Relaxed structures from a DFT study of Ni on As's site in As2Se3 (P21/c)

They can include metastable forms and reference structures, such as a clean host or a free molecule. Learned potentials proposed many of the starting structures, and made any amorphous part.

A periodic cell (23 As, 1 Ni and 36 Se atoms, charge +2, net moment 1 μB), relaxed in DD-RSH-CAM with forces of up to 0.14 eV/Å left:
60
Lattice="0 9.9959 0 0.1042 0 12.0943 12.9675 0 0.0064" pbc="T T T"
As 9.127 3.534 0.087
As 3.748 6.782 0.176
As 7.997 6.805 0.189
As 12.612 6.461 0.452
Se 12.948 8.736 1.053
Se 8.803 8.803 1.186
Se 4.354 8.855 1.173
Se 1.813 1.91 1.345
Se 6.335 2.09 1.441
Se 10.555 2.182 1.485
Se 6.486 6.019 1.894
Se 2.25 6.036 1.951
Se 10.931 5.857 2.08
As 1.591 8.188 2.802
As 10.334 8.043 2.889
As 5.912 8.134 2.864
As 0.529 2.949 3.133
As 4.969 3.061 3.213
As 9.193 3.07 3.297
Se 12.95 0.83 4.12
Se 8.564 0.927 4.163
Se 4.437 0.955 4.231
Se 0.283 7.117 4.564
Se 4.537 7.138 4.597
Se 8.937 7.08 4.633
Se 2.137 3.737 4.753
Se 6.516 3.836 4.881
Se 10.801 3.655 4.973
As 11.393 1.521 5.834
As 2.824 1.75 5.862
As 7.139 1.765 5.9
As 10.413 8.18 6.229
As 1.627 8.285 6.223
As 5.931 8.294 6.228
Se 11.063 6.066 7.157
Se 2.261 6.179 7.199
Se 6.639 6.261 7.241
Se 4.168 2.969 7.484
Se 8.572 3.041 7.543
Se 12.667 2.65 7.558
Se 4.395 9.035 7.947
Se 8.907 9.075 7.92
Se 0.113 8.918 8.035
As 12.813 6.622 8.687
As 3.83 6.92 8.92
As 8.169 7.024 8.923
Ni 10.753 2.293 9.055
As 2.826 1.937 9.218
As 7.133 2.119 9.269
Se 2.185 4.012 10.234
Se 6.493 4.177 10.281
Se 12.684 1.371 10.496
Se 10.819 4.513 10.551
Se 2.42 7.896 10.633
Se 6.797 8.039 10.646
Se 11.037 6.869 10.697
Se 9.011 1.581 10.752
Se 4.425 1.207 10.864
As 0.577 3.168 11.842
As 4.977 3.244 11.955

A periodic cell (23 As, 1 Ni and 36 Se atoms, charge +1), relaxed in DD-RSH-CAM with forces of up to 0.12 eV/Å left:
60
Lattice="0 9.9959 0 0.1042 0 12.0943 12.9675 0 0.0064" pbc="T T T"
As 3.766 6.774 0.187
As 8.024 6.776 0.18
As 12.667 6.497 0.45
Se 0.046 8.771 1.066
Se 8.817 8.797 1.148
Se 4.4 8.852 1.159
Se 1.835 1.926 1.396
Se 6.276 2.062 1.446
Se 10.542 2.171 1.505
Se 6.521 6.004 1.896
Se 2.278 6.055 1.98
Se 10.993 5.898 2.08
As 1.63 8.217 2.835
As 5.947 8.125 2.856
As 10.355 8.082 2.864
As 0.535 2.982 3.149
As 4.874 3.027 3.205
As 9.103 3.105 3.23
Se 8.481 0.959 4.116
Se 4.334 0.93 4.238
Se 12.904 0.894 4.151
Se 0.297 7.147 4.579
Se 4.56 7.132 4.582
Se 8.959 7.119 4.605
Se 2.133 3.771 4.775
Se 10.685 3.722 4.907
Se 6.401 3.839 4.88
As 11.331 1.638 5.853
As 2.734 1.763 5.884
As 7.091 1.782 5.887
As 10.418 8.217 6.226
As 5.951 8.282 6.222
As 1.624 8.317 6.257
Se 11.065 6.09 7.128
Se 2.287 6.202 7.191
Se 6.653 6.237 7.221
Se 12.627 2.71 7.534
Se 4.085 2.936 7.528
Se 8.582 2.994 7.49
Se 8.89 9.055 7.922
Se 4.436 9.028 7.954
Se 0.097 8.944 8.059
As 12.779 6.644 8.696
As 3.85 6.91 8.914
As 8.188 6.986 8.905
Ni 10.999 2.125 9.115
As 7.229 2.037 9.248
As 2.703 1.934 9.25
Se 2.113 4.012 10.262
Se 6.535 4.079 10.261
Se 10.94 4.488 10.458
Se 9.191 1.545 10.642
Se 2.446 7.89 10.637
Se 6.815 7.997 10.632
Se 11.078 6.887 10.711
Se 12.556 1.324 10.762
Se 4.345 1.198 10.861
As 0.531 3.16 11.915
As 4.964 3.221 11.929
As 9.35 3.502 12.075

A periodic cell (23 As, 1 Ni and 36 Se atoms, charge +1, net moment 2 μB), relaxed in DD-RSH-CAM with forces of up to 0.10 eV/Å left:
60
Lattice="0 9.9959 0 0.1042 0 12.0943 12.9675 0 0.0064" pbc="T T T"
As 9.122 3.408 0.027
As 3.778 6.74 0.219
As 8.007 6.771 0.226
As 12.584 6.374 0.523
Se 12.974 8.665 1.065
Se 4.373 8.847 1.159
Se 8.779 8.808 1.175
Se 6.246 2.035 1.412
Se 1.927 1.981 1.455
Se 10.56 2.162 1.489
Se 6.496 6.021 1.945
Se 2.327 6.003 2.023
Se 10.883 5.872 2.152
As 1.613 8.167 2.813
As 10.314 8.089 2.896
As 5.919 8.158 2.872
As 0.571 3.043 3.149
As 4.818 3.045 3.133
As 9.105 3.082 3.212
Se 12.911 0.943 4.12
Se 8.484 0.951 4.117
Se 4.291 0.95 4.175
Se 0.284 7.154 4.587
Se 4.538 7.17 4.612
Se 8.929 7.155 4.665
Se 2.174 3.811 4.774
Se 6.351 3.848 4.804
Se 10.676 3.751 4.877
As 6.998 1.798 5.819
As 11.374 1.702 5.853
As 2.739 1.787 5.864
As 1.643 8.334 6.222
As 10.41 8.245 6.267
As 5.928 8.308 6.257
Se 11.113 6.11 7.131
Se 2.237 6.207 7.211
Se 6.64 6.253 7.225
Se 12.77 2.88 7.387
Se 8.453 3.01 7.378
Se 4.108 2.939 7.503
Se 0.151 8.961 8.048
Se 4.393 9.014 7.99
Se 8.881 9.068 7.963
As 12.882 6.64 8.66
As 3.834 6.89 8.945
As 8.167 6.993 8.925
As 2.703 1.926 9.209
As 7.251 2.022 9.194
Ni 11.416 2.252 9.266
Se 2.132 4.008 10.229
Se 6.554 4.044 10.248
Se 10.542 4.534 10.363
Se 9.277 1.573 10.541
Se 2.43 7.843 10.67
Se 6.791 7.978 10.666
Se 4.321 1.181 10.835
Se 11.089 6.825 10.757
Se 12.868 1.147 10.881
As 0.616 3.096 11.931
As 4.959 3.202 11.893

A periodic cell (23 As, 1 Ni and 36 Se atoms, net moment 1 μB), relaxed in DD-RSH-CAM with forces of up to 0.13 eV/Å left:
60
Lattice="0 9.9959 0 0.1042 0 12.0943 12.9675 0 0.0064" pbc="T T T"
As 8.102 6.798 0.149
As 12.367 6.806 0.12
As 3.737 6.742 0.153
Se 4.395 8.783 1.184
Se 0.053 8.857 1.152
Se 8.71 8.855 1.174
Se 1.874 2.014 1.452
Se 6.262 1.97 1.486
Se 10.648 2.068 1.531
Se 6.582 5.942 1.836
Se 2.171 5.958 1.827
Se 10.856 6.006 1.841
As 5.959 8.021 2.844
As 1.617 8.071 2.817
As 10.287 8.105 2.838
As 0.54 3.018 3.207
As 4.864 2.984 3.197
As 9.238 3.025 3.239
Se 4.287 0.898 4.228
Se 8.582 0.92 4.183
Se 12.956 0.908 4.212
Se 0.248 7.046 4.544
Se 4.594 6.998 4.569
Se 8.941 7.042 4.564
Se 2.164 3.785 4.827
Se 6.428 3.775 4.848
Se 10.743 3.738 4.969
As 11.403 1.649 5.931
As 7.082 1.731 5.883
As 2.768 1.764 5.917
As 1.655 8.197 6.17
As 5.982 8.184 6.18
As 10.325 8.208 6.185
Se 2.265 6.156 7.233
Se 6.676 6.172 7.245
Se 10.949 6.184 7.268
Se 4.189 2.932 7.52
Se 8.498 2.945 7.489
Se 12.712 2.756 7.601
Se 0.156 9.048 7.875
Se 4.46 8.991 7.881
Se 8.774 9.066 7.856
As 3.844 6.903 8.887
As 8.225 6.976 8.909
As 12.499 6.985 8.926
As 2.811 1.929 9.248
As 7.238 1.92 9.265
Ni 11.085 2.273 9.391
Se 2.199 4.006 10.276
Se 6.605 3.978 10.295
Se 10.763 4.412 10.506
Se 2.493 7.939 10.61
Se 6.808 7.959 10.617
Se 11.14 8.072 10.614
Se 12.938 1.239 10.707
Se 9.13 1.28 10.694
Se 4.37 1.142 10.901
As 0.585 3.207 11.913
As 5.016 3.169 11.953
As 9.355 3.311 12.031

A periodic cell (23 As, 1 Ni and 36 Se atoms, charge -1, net moment 2 μB), relaxed in DD-RSH-CAM:
60
Lattice="0 9.9959 0 0.1042 0 12.0943 12.9675 0 0.0064" pbc="T T T"
As 8.116 6.789 0.147
As 12.37 6.791 0.133
As 3.746 6.721 0.16
Se 0.101 8.83 1.179
Se 4.391 8.772 1.183
Se 8.715 8.858 1.158
Se 1.962 2.017 1.505
Se 6.229 1.957 1.469
Se 10.646 2.042 1.527
Se 2.199 5.932 1.845
Se 6.6 5.95 1.845
Se 10.851 6.015 1.858
As 5.963 8.032 2.844
As 10.289 8.124 2.835
As 1.614 8.034 2.857
As 0.6 3.03 3.203
As 4.807 2.968 3.181
As 9.176 3.022 3.176
Se 4.252 0.889 4.239
Se 8.528 0.921 4.155
Se 12.947 0.948 4.209
Se 0.234 7.027 4.58
Se 4.605 7.003 4.572
Se 8.931 7.082 4.564
Se 2.216 3.808 4.822
Se 6.363 3.785 4.834
Se 10.689 3.768 4.872
As 7.031 1.745 5.854
As 11.4 1.742 5.922
As 2.717 1.777 5.93
As 1.629 8.197 6.2
As 5.977 8.186 6.199
As 10.322 8.241 6.189
Se 2.259 6.149 7.247
Se 6.677 6.16 7.238
Se 10.937 6.197 7.242
Se 8.463 2.943 7.438
Se 12.743 2.904 7.475
Se 4.123 2.909 7.56
Se 4.456 8.99 7.9
Se 0.141 9.056 7.903
Se 8.761 9.068 7.863
As 3.841 6.891 8.893
As 8.224 6.97 8.903
As 12.484 6.969 8.921
As 7.273 1.889 9.238
As 2.684 1.942 9.275
Ni 11.344 2.279 9.394
Se 6.618 3.935 10.284
Se 2.162 4.037 10.282
Se 10.874 4.407 10.54
Se 9.238 1.301 10.578
Se 2.49 7.92 10.624
Se 6.812 7.945 10.619
Se 11.15 8.065 10.621
Se 4.299 1.139 10.884
Se 12.921 1.176 10.926
As 4.995 3.15 11.924
As 0.607 3.147 11.968
As 9.408 3.275 11.986

A periodic cell (23 As, 1 Ni and 36 Se atoms, charge -3), relaxed in DD-RSH-CAM with forces of up to 0.13 eV/Å left:
60
Lattice="0 9.9959 0 0.1042 0 12.0943 12.9675 0 0.0064" pbc="T T T"
As 0.594 2.977 0.049
As 3.723 6.737 0.117
As 8.095 6.849 0.061
Se 12.956 8.7 1.118
Se 8.684 8.901 1.113
Se 4.359 8.772 1.179
Se 6.207 1.93 1.586
Se 10.785 1.631 1.746
Se 1.992 1.851 1.693
Se 10.635 5.947 1.728
Se 2.183 5.878 1.771
Se 6.587 5.963 1.767
As 1.493 7.958 2.783
As 5.962 8.026 2.81
As 10.248 8.082 2.76
As 9.343 2.83 3.242
As 0.536 2.889 3.326
As 4.783 2.955 3.258
Se 4.199 0.932 4.396
Se 8.517 0.862 4.363
Se 12.996 0.88 4.542
Se 0.15 6.968 4.53
Se 4.6 7.014 4.539
Se 8.849 7.096 4.479
Se 6.394 3.816 4.833
Se 2.112 3.844 4.891
Se 10.785 3.688 4.958
As 6.992 1.826 5.979
As 2.695 1.889 6.095
As 10.261 8.357 6.058
As 1.499 8.239 6.155
As 5.959 8.219 6.162
As 11.486 1.774 6.285
Se 10.662 6.273 7.134
Se 2.209 6.19 7.231
Se 6.673 6.215 7.218
Se 8.403 3.036 7.521
Se 4.123 3.072 7.651
Se 12.931 9.109 7.701
Se 8.704 9.191 7.736
Se 12.753 3.076 7.787
Se 4.419 9.036 7.845
As 3.793 6.938 8.842
As 8.237 7.103 8.843
As 12.194 6.737 8.905
As 2.651 2.018 9.345
As 7.287 1.951 9.364
Ni 11.7 2.811 10.003
Se 10.811 4.953 10.076
Se 9.289 1.204 10.47
Se 6.677 3.963 10.491
Se 2.214 4.051 10.509
Se 2.436 7.917 10.596
Se 6.77 8.037 10.56
Se 11.096 8.157 10.56
Se 0.156 1.129 10.848
Se 4.298 1.147 10.916
As 10.129 2.943 11.892
As 4.998 3.124 12.018
As 12.256 6.649 12.064

A periodic cell (23 As, 1 Ni and 36 Se atoms, charge -3, net moment 2 μB), relaxed in DD-RSH-CAM with forces of up to 0.12 eV/Å left:
60
Lattice="0 9.9959 0 0.1042 0 12.0943 12.9675 0 0.0064" pbc="T T T"
As 0.583 2.977 0.02
As 9.999 2.963 0.007
As 12.176 6.707 0.02
As 3.713 6.742 0.117
As 8.087 6.859 0.068
Se 12.966 8.747 1.15
Se 8.659 8.919 1.117
Se 4.337 8.775 1.185
Se 6.214 1.922 1.585
Se 2.011 1.88 1.659
Se 10.704 1.566 1.843
Se 2.166 5.875 1.768
Se 6.574 5.965 1.767
Se 10.645 5.963 1.75
As 1.495 7.947 2.804
As 5.952 8.031 2.81
As 10.218 8.097 2.772
As 9.252 2.776 3.289
As 0.553 2.905 3.295
As 4.791 2.965 3.258
Se 0.079 0.855 4.431
Se 4.221 0.935 4.386
Se 8.435 0.824 4.46
Se 0.141 6.959 4.536
Se 4.594 7.018 4.546
Se 8.835 7.096 4.491
Se 6.391 3.821 4.846
Se 10.752 3.672 4.937
Se 2.142 3.851 4.851
As 6.919 1.832 6.04
As 2.686 1.896 6.074
As 10.255 8.355 6.076
As 11.507 1.72 6.152
As 1.482 8.236 6.162
As 5.959 8.22 6.168
Se 2.199 6.189 7.237
Se 6.68 6.218 7.234
Se 10.623 6.264 7.165
Se 8.413 3.042 7.518
Se 12.808 3.013 7.597
Se 4.123 3.073 7.628
Se 12.917 9.124 7.692
Se 8.698 9.21 7.747
Se 4.405 9.034 7.84
As 3.788 6.934 8.843
As 12.158 6.734 8.926
As 8.246 7.114 8.859
As 2.669 2.01 9.327
As 7.35 1.956 9.361
Ni 11.608 2.67 9.831
Se 10.849 4.951 10.118
Se 9.474 1.348 10.452
Se 2.192 4.05 10.464
Se 6.762 3.95 10.521
Se 2.434 7.925 10.593
Se 6.776 8.063 10.569
Se 11.1 8.179 10.585
Se 0.235 1.088 10.842
Se 4.321 1.166 10.9
As 5.036 3.129 12.015

A periodic cell (23 As, 1 Ni and 36 Se atoms, charge -2, net moment 1 μB), relaxed in DD-RSH-CAM with forces of up to 0.12 eV/Å left:
60
Lattice="0 9.9959 0 0.1042 0 12.0943 12.9675 0 0.0064" pbc="T T T"
As 3.718 6.765 0.177
As 8.102 6.821 0.176
As 12.287 6.756 0.154
Se 0.033 8.799 1.208
Se 4.364 8.804 1.226
Se 8.699 8.867 1.229
Se 1.972 2.032 1.517
Se 6.229 1.987 1.482
Se 10.672 2.044 1.561
Se 2.193 5.925 1.863
Se 6.567 5.979 1.864
Se 10.785 5.971 1.914
As 1.552 8.013 2.877
As 5.948 8.057 2.878
As 10.253 8.084 2.912
As 4.801 2.993 3.199
As 9.223 3.03 3.216
As 0.6 3.057 3.208
Se 4.245 0.909 4.25
Se 8.567 0.911 4.224
Se 12.998 0.957 4.267
Se 0.186 7.011 4.603
Se 4.591 7.038 4.612
Se 8.882 7.072 4.629
Se 2.215 3.834 4.826
Se 6.379 3.782 4.845
Se 10.739 3.773 4.891
As 7.041 1.74 5.878
As 2.693 1.793 5.941
As 11.448 1.724 5.97
As 5.967 8.22 6.238
As 1.526 8.274 6.22
As 10.332 8.26 6.225
Se 2.191 6.196 7.282
Se 6.672 6.199 7.285
Se 10.839 6.165 7.334
Se 8.469 2.958 7.449
Se 12.787 2.956 7.475
Se 4.109 2.924 7.57
Se 12.96 9.115 7.813
Se 4.427 9.021 7.919
Se 8.772 9.099 7.89
As 3.781 6.913 8.904
As 8.232 6.999 8.949
As 12.389 6.883 8.977
As 7.302 1.914 9.265
As 2.667 1.95 9.276
Ni 11.403 2.332 9.417
Se 6.636 3.963 10.301
Se 2.16 4.051 10.293
Se 10.92 4.468 10.538
Se 9.279 1.333 10.588
Se 2.441 7.939 10.647
Se 6.805 7.989 10.657
Se 11.086 8.044 10.661
Se 4.299 1.158 10.883
Se 12.933 1.173 10.948
As 5.002 3.166 11.927
As 0.616 3.153 11.983
As 9.465 3.292 12.021

A periodic cell (23 As, 1 Ni and 36 Se atoms, charge +1, net moment 2 μB), relaxed in DD-RSH-CAM with forces of up to 0.11 eV/Å left:
60
Lattice="0 9.9959 0 0.1042 0 12.0943 12.9675 0 0.0064" pbc="T T T"
As 12.461 6.748 0.183
As 3.777 6.773 0.153
As 8.108 6.796 0.151
Se 0.085 8.826 1.175
Se 4.417 8.817 1.185
Se 8.763 8.84 1.175
Se 1.881 2.014 1.504
Se 6.216 2.028 1.484
Se 10.615 2.081 1.526
Se 6.586 5.979 1.845
Se 2.241 5.98 1.856
Se 10.906 5.958 1.868
As 1.679 8.089 2.849
As 10.33 8.073 2.846
As 5.981 8.065 2.852
As 0.498 3.03 3.23
As 4.81 3.026 3.207
As 9.137 3.012 3.223
Se 4.241 0.935 4.231
Se 8.509 0.903 4.172
Se 12.897 0.925 4.22
Se 4.612 7.039 4.574
Se 0.305 7.052 4.562
Se 8.956 7.053 4.572
Se 2.115 3.805 4.839
Se 6.393 3.799 4.854
Se 10.655 3.75 4.909
As 7.02 1.736 5.871
As 11.337 1.696 5.929
As 2.683 1.759 5.907
As 1.692 8.213 6.197
As 5.996 8.22 6.192
As 10.367 8.214 6.187
Se 2.324 6.161 7.236
Se 6.687 6.196 7.242
Se 10.984 6.156 7.221
Se 4.094 2.906 7.537
Se 8.469 2.941 7.452
Se 12.679 2.856 7.515
Se 0.165 9.033 7.905
Se 4.484 9.036 7.9
Se 8.816 9.087 7.853
As 3.887 6.939 8.894
As 12.57 6.909 8.867
As 8.247 7.001 8.891
As 7.218 1.928 9.233
As 2.734 1.932 9.288
Ni 11.225 2.156 9.369
Se 2.079 4.005 10.296
Se 6.62 3.984 10.285
Se 10.72 4.338 10.415
Se 9.172 1.342 10.62
Se 2.502 7.945 10.614
Se 11.168 7.869 10.616
Se 6.842 7.975 10.617
Se 13.008 1.085 10.73
Se 4.33 1.173 10.909
As 4.995 3.212 11.931
As 0.573 3.096 11.955
As 9.341 3.322 12.046

A periodic cell (23 As, 1 Ni and 36 Se atoms, charge +1), relaxed in DD-RSH-CAM:
60
Lattice="0 9.9959 0 0.1042 0 12.0943 12.9675 0 0.0064" pbc="T T T"
As 12.407 6.781 0.139
As 3.765 6.774 0.153
As 8.114 6.786 0.16
Se 0.068 8.837 1.165
Se 4.419 8.812 1.187
Se 8.756 8.828 1.198
Se 1.872 2.017 1.432
Se 6.266 2.036 1.479
Se 10.595 2.104 1.509
Se 2.227 5.976 1.843
Se 6.581 5.955 1.847
Se 10.887 5.961 1.847
As 1.646 8.083 2.833
As 5.975 8.042 2.852
As 10.324 8.051 2.855
As 0.526 3.014 3.184
As 4.876 3.028 3.209
As 9.182 3.017 3.263
Se 4.299 0.925 4.214
Se 8.553 0.889 4.169
Se 12.942 0.886 4.156
Se 0.282 7.046 4.559
Se 4.607 7.028 4.582
Se 8.962 7.025 4.588
Se 2.117 3.788 4.825
Se 6.453 3.785 4.876
Se 10.733 3.701 4.962
As 11.367 1.573 5.857
As 2.728 1.747 5.867
As 7.098 1.723 5.897
As 1.684 8.196 6.185
As 5.991 8.21 6.198
As 10.37 8.174 6.202
Se 2.308 6.16 7.249
Se 6.667 6.192 7.263
Se 10.991 6.154 7.292
Se 4.113 2.902 7.515
Se 8.526 2.942 7.509
Se 12.668 2.656 7.554
Se 0.176 9.043 7.896
Se 4.468 9.033 7.895
Se 8.836 9.053 7.875
As 3.875 6.94 8.899
As 8.236 6.975 8.919
As 12.546 6.966 8.944
As 2.747 1.948 9.285
As 7.188 1.949 9.256
Ni 10.98 2.221 9.311
Se 2.136 4.041 10.27
Se 6.565 4.02 10.268
Se 10.788 4.362 10.461
Se 2.497 7.96 10.621
Se 6.845 7.973 10.633
Se 11.171 8.04 10.628
Se 12.903 1.23 10.657
Se 9.053 1.31 10.714
Se 4.354 1.183 10.893
As 0.566 3.193 11.914
As 4.997 3.222 11.947
As 9.336 3.35 12.008

A periodic cell (23 As, 1 Ni and 36 Se atoms, net moment 3 μB), relaxed in DD-RSH-CAM:
60
Lattice="0 9.9959 0 0.1042 0 12.0943 12.9675 0 0.0064" pbc="T T T"
As 8.086 6.788 0.148
As 12.353 6.799 0.128
As 3.732 6.752 0.164
Se 0.028 8.846 1.19
Se 4.382 8.79 1.197
Se 8.697 8.841 1.175
Se 1.973 2.013 1.507
Se 6.242 1.988 1.475
Se 10.655 2.024 1.517
Se 2.171 5.965 1.843
Se 6.565 5.952 1.844
Se 10.835 6.01 1.846
As 1.604 8.073 2.845
As 5.95 8.033 2.857
As 10.264 8.105 2.855
As 0.581 3.025 3.203
As 4.833 2.997 3.194
As 9.195 2.993 3.192
Se 4.259 0.915 4.234
Se 8.543 0.892 4.161
Se 12.954 0.932 4.205
Se 0.238 7.048 4.571
Se 4.578 7.01 4.578
Se 8.905 7.045 4.572
Se 2.179 3.823 4.824
Se 6.42 3.78 4.834
Se 10.705 3.743 4.882
As 7.061 1.731 5.862
As 11.391 1.696 5.915
As 2.692 1.774 5.899
As 1.633 8.203 6.202
As 5.964 8.189 6.197
As 10.301 8.216 6.185
Se 2.242 6.157 7.259
Se 6.64 6.168 7.258
Se 10.923 6.181 7.252
Se 8.503 2.936 7.432
Se 12.737 2.837 7.489
Se 4.112 2.908 7.532
Se 4.443 9.008 7.896
Se 0.109 9.056 7.892
Se 8.752 9.058 7.863
As 3.827 6.921 8.899
As 8.198 6.971 8.913
As 12.467 6.974 8.919
As 7.315 1.902 9.236
As 2.748 1.967 9.3
Ni 11.302 2.238 9.394
Se 6.666 3.955 10.279
Se 2.125 4.054 10.297
Se 10.93 4.375 10.538
Se 9.249 1.279 10.613
Se 2.477 7.947 10.629
Se 6.793 7.957 10.624
Se 11.122 8.065 10.624
Se 0.125 1.139 10.74
Se 4.352 1.164 10.895
As 5.041 3.195 11.922
As 0.637 3.132 11.98
As 9.431 3.284 11.989

A periodic cell (23 As, 1 Ni and 36 Se atoms, net moment 1 μB), relaxed in DD-RSH-CAM:
60
Lattice="0 9.9959 0 0.1042 0 12.0943 12.9675 0 0.0064" pbc="T T T"
As 3.727 6.757 0.146
As 8.088 6.787 0.143
As 12.353 6.815 0.113
Se 4.386 8.792 1.189
Se 8.696 8.832 1.187
Se 0.015 8.866 1.152
Se 1.914 2.001 1.451
Se 6.277 2.004 1.478
Se 10.657 2.041 1.539
Se 2.155 5.988 1.822
Se 6.563 5.958 1.84
Se 10.847 6.01 1.837
As 1.593 8.092 2.817
As 5.945 8.034 2.857
As 10.272 8.097 2.856
As 0.573 2.996 3.198
As 4.887 3.014 3.194
As 9.251 3.01 3.244
Se 4.317 0.926 4.223
Se 8.575 0.912 4.189
Se 12.977 0.893 4.212
Se 0.242 7.054 4.549
Se 4.574 7.017 4.58
Se 8.916 7.026 4.571
Se 2.172 3.795 4.823
Se 6.454 3.804 4.843
Se 10.771 3.708 4.971
As 11.415 1.61 5.921
As 2.805 1.784 5.919
As 7.084 1.757 5.886
As 1.632 8.207 6.188
As 5.97 8.192 6.194
As 10.309 8.187 6.189
Se 2.249 6.159 7.234
Se 6.649 6.17 7.25
Se 10.923 6.158 7.269
Se 4.216 2.96 7.517
Se 8.52 2.953 7.488
Se 12.729 2.694 7.609
Se 0.117 9.04 7.884
Se 4.448 9.009 7.889
Se 8.769 9.06 7.862
As 3.827 6.916 8.884
As 8.202 6.972 8.909
As 12.469 6.967 8.924
As 2.845 1.929 9.229
As 7.233 1.938 9.253
Ni 11.083 2.245 9.386
Se 2.197 4.002 10.253
Se 6.625 3.998 10.289
Se 10.836 4.379 10.526
Se 2.479 7.952 10.608
Se 6.794 7.959 10.621
Se 11.105 8.059 10.606
Se 12.94 1.205 10.702
Se 9.113 1.293 10.692
Se 4.408 1.163 10.888
As 0.605 3.169 11.894
As 5.027 3.194 11.942
As 9.384 3.311 12.04

A periodic cell (24 As and 36 Se atoms), relaxed in DD-RSH-CAM with forces of up to 0.12 eV/Å left:
60
Lattice="0 9.9959 0 0.1042 0 12.0943 12.9675 0 0.0064" pbc="T T T"
As 3.811 6.745 0.189
As 8.124 6.733 0.193
As 12.449 6.705 0.197
Se 0.124 8.763 1.201
Se 4.447 8.803 1.202
Se 8.788 8.783 1.206
Se 1.927 2.015 1.471
Se 10.559 2.013 1.473
Se 6.243 2.059 1.472
Se 2.307 5.935 1.905
Se 10.928 5.913 1.911
Se 6.598 5.953 1.905
As 1.69 8.035 2.879
As 10.336 8.024 2.886
As 6.013 8.068 2.876
As 0.532 3.008 3.189
As 9.191 3.031 3.198
As 4.862 3.062 3.197
Se 8.578 0.938 4.193
Se 12.911 0.91 4.197
Se 4.279 0.955 4.184
Se 0.322 7.027 4.609
Se 8.948 7.033 4.61
Se 4.639 7.074 4.61
Se 2.074 3.786 4.863
Se 6.429 3.816 4.861
Se 10.761 3.778 4.863
As 2.751 1.746 5.887
As 11.393 1.729 5.894
As 7.069 1.77 5.895
As 1.701 8.202 6.237
As 6.026 8.239 6.241
As 10.347 8.195 6.236
Se 2.39 6.158 7.243
Se 10.985 6.136 7.257
Se 6.672 6.183 7.252
Se 4.13 2.928 7.509
Se 8.474 2.931 7.519
Se 12.784 2.893 7.518
Se 0.176 8.988 7.947
Se 8.842 9.018 7.945
Se 4.507 9.033 7.951
As 3.925 6.922 8.931
As 8.232 6.916 8.93
As 12.552 6.878 8.925
As 2.766 1.911 9.237
As 7.083 1.931 9.239
As 11.414 1.893 9.251
Se 2.158 4.004 10.229
Se 6.491 4.028 10.236
Se 10.821 4 10.236
Se 2.526 7.907 10.65
Se 6.856 7.917 10.659
Se 11.165 7.879 10.661
Se 12.982 1.138 10.918
Se 4.341 1.18 10.908
Se 8.634 1.165 10.911
As 0.644 3.187 11.94
As 4.961 3.231 11.939
As 9.295 3.203 11.941

A periodic cell (23 As, 1 Ni and 36 Se atoms, charge +3, net moment 2 μB), relaxed in HSE06:
60
Lattice="0 9.9959 0 0.1042 0 12.0943 12.9675 0 0.0064" pbc="T T T"
As 9.071 3.582 0.132
As 3.75 6.765 0.164
As 7.981 6.834 0.198
As 12.51 6.415 0.443
Se 12.912 8.669 1.044
Se 1.723 1.837 1.217
Se 4.319 8.849 1.168
Se 8.771 8.83 1.212
Se 6.407 2.068 1.458
Se 10.57 2.218 1.481
Se 2.259 5.976 1.921
Se 6.468 6.021 1.893
Se 10.835 5.831 2.096
As 1.585 8.113 2.767
As 10.289 8.029 2.906
As 5.885 8.136 2.855
As 0.474 2.868 3.094
As 5.047 3.05 3.221
As 9.362 3.128 3.388
Se 12.932 0.743 4.146
Se 4.522 0.933 4.224
Se 8.805 0.963 4.303
Se 0.261 7.05 4.523
Se 4.539 7.129 4.606
Se 2.13 3.66 4.676
Se 8.895 7.089 4.664
Se 6.613 3.823 4.875
Se 11.034 3.639 5.059
As 11.353 1.401 5.815
As 2.893 1.716 5.832
As 7.218 1.775 5.949
As 1.649 8.226 6.137
As 10.399 8.181 6.233
As 5.918 8.312 6.224
Se 2.212 6.131 7.195
Se 11.061 6.083 7.179
Se 6.638 6.292 7.247
Se 4.251 2.963 7.433
Se 8.526 3.181 7.589
Se 12.616 2.735 7.898
Se 0.159 8.905 7.949
Se 4.34 9.021 7.925
Se 8.921 9.094 7.937
As 12.867 6.625 8.657
As 3.809 6.911 8.909
As 8.157 7.052 8.939
Ni 10.479 2.473 9.038
As 2.96 1.933 9.197
As 7.086 2.174 9.299
Se 12.629 1.525 9.981
Se 2.319 4.018 10.227
Se 6.467 4.225 10.324
Se 10.8 4.484 10.586
Se 2.396 7.865 10.625
Se 10.984 6.863 10.705
Se 6.776 8.066 10.652
Se 8.969 1.616 10.79
Se 4.524 1.194 10.86
As 0.625 3.198 11.712
As 5.01 3.226 12.01

A periodic cell (23 As, 1 Ni and 36 Se atoms, charge +2, net moment 1 μB), relaxed in HSE06:
60
Lattice="0 9.9959 0 0.1042 0 12.0943 12.9675 0 0.0064" pbc="T T T"
As 9.15 3.51 0.058
As 3.746 6.782 0.181
As 7.998 6.794 0.196
As 12.584 6.465 0.444
Se 12.932 8.739 1.042
Se 8.798 8.805 1.176
Se 4.357 8.861 1.167
Se 1.784 1.885 1.336
Se 6.343 2.091 1.445
Se 10.556 2.169 1.489
Se 6.481 6.011 1.899
Se 2.248 6.033 1.952
Se 10.921 5.855 2.086
As 1.583 8.189 2.787
As 10.324 8.045 2.886
As 5.913 8.135 2.858
As 0.508 2.932 3.139
As 4.979 3.061 3.222
As 9.196 3.075 3.295
Se 12.934 0.826 4.16
Se 8.568 0.928 4.162
Se 4.439 0.95 4.23
Se 0.275 7.118 4.551
Se 4.537 7.147 4.597
Se 8.93 7.087 4.634
Se 2.126 3.729 4.748
Se 6.524 3.843 4.89
Se 10.797 3.665 4.981
As 11.365 1.532 5.868
As 2.825 1.745 5.859
As 7.159 1.772 5.909
As 10.412 8.188 6.226
As 1.624 8.294 6.206
As 5.934 8.3 6.227
Se 11.077 6.074 7.145
Se 2.247 6.183 7.192
Se 6.634 6.263 7.239
Se 4.163 2.964 7.488
Se 12.63 2.656 7.623
Se 8.614 3.036 7.551
Se 4.391 9.033 7.946
Se 8.911 9.065 7.931
Se 0.117 8.927 8.024
As 12.83 6.628 8.674
As 3.824 6.921 8.917
As 8.168 7.012 8.923
Ni 10.771 2.33 9.077
As 2.824 1.937 9.225
As 7.157 2.106 9.259
Se 2.187 4.014 10.244
Se 6.518 4.159 10.282
Se 12.609 1.416 10.469
Se 10.89 4.471 10.561
Se 2.417 7.894 10.633
Se 6.797 8.026 10.648
Se 9.075 1.574 10.692
Se 11.021 6.865 10.69
Se 4.431 1.217 10.867
As 0.568 3.185 11.847
As 4.988 3.251 11.96
